DFT (PBEsol) run on beta-Cr2N (space group P-31m), -1.6% uniaxial strain along [0001] finished: calculated E_g = 0.00 eV [expt.: unstrained Cr2N (P-31m): band gap = 0 eV (metallic, no gap)]
PET-OMat-S (machine-learned potential) run on CoHfNiSi3 (space group R3m, No. 160), +0.5% biaxial strain in the (0001) plane finished: average volume per atom = 14.7 Å3/atom
DFT (r2SCAN) run on LaLu2O7Ta (space group Cmcm, No. 63) finished: cell parameter a = 7.480 Å, b-axis lattice constant = 10.47 Å, c-axis lattice parameter = 7.533 Å, density = 8.805 g/cc, average nearest-neighbour interatomic distance = 2.086 Å, shortest Ta–X distance (X in the first shell) = 1.982 Å
DFT (r2SCAN) run on cubic GeTe finished: average volume per atom = 26.7 Å3/atom [expt.: volume = 26.81 Å³/atom (diffraction)]
DFT (r2SCAN) run on Co3Mo4Ni3 (space group P3m1, No. 156) finished: average volume per atom = 13.0 Å3/atom
r²SCAN+D3(BJ) run on C28H12F4N4O2S2 (space group P-1, No. 2) finished: b-axis lattice constant = 7.872 Å, c-axis lattice parameter = 11.54 Å, density = 1.681 g/cc, average nearest-neighbour interatomic distance = 1.237 Å, shortest N–X distance (X in the first shell) = 1.157 Å, largest N–ligand distance in the first coordination shell = 1.158 Å [expt.: a = 7.971, b = 11.72, c = 7.066 Å (single crystal, 298 K, single-crystal X-ray diffraction, on the paper's own axes)]
OFR2 run on NbW8 (space group I4/mmm, No. 139), +3% biaxial strain in the (001) plane finished: density of states within about 0.2 eV of the Fermi energy = 0.413 states/eV per atom
PET-OMat-S (machine-learned potential) run on double perovskite La2NaO6Ta, +0.8% biaxial strain in the (100) plane finished: E_strain = 1.138 meV/atom, average in-plane stress (tensile positive) = 1.541 GPa
MACE-MPA-0 (machine-learned potential) run on NbPt6Sn (space group P4/mmm, No. 123) finished: wavenumber of the lowest-lying optical phonon at the Brillouin zone centre (negative if imaginary) = 58.76 cm-1
rev-vdW-DF2 run on Pt2SSe5Zr (space group P3m1, No. 156) finished: density of states within about 0.2 eV of the Fermi energy = 0.157 states/eV per atom
DFT (PBEsol) run on HLi (space group Fm-3m, No. 225) finished: ν_VRH = 0.070, speed of sound (longitudinal, polycrystalline) = 10.76 km/s, v_t (polycrystal) = 7.316 km/s, θ_D from elastic constants = 1193 K [expt.: Poisson's ratio = 0.106 (isotropic average of measured elastic constants), longitudinal speed of sound = 10.15 km/s (polycrystal, 298 K, 7Li isotope, Voigt average of single-crystal constants, ultrasound), transverse speed of sound = 6.83 km/s (polycrystal, 298 K, 7Li isotope, Voigt average of single-crystal constants, ultrasound), Debye temperature = 1083 K (300 K, from elastic constants, from ultrasonic elastic constants)]
PET-OMat-S (machine-learned potential) run on C4MoNbSi2 (space group P3m1, No. 156), P3m1 order with 30% unlike pairs finished: θ_D from elastic constants = 530.5 K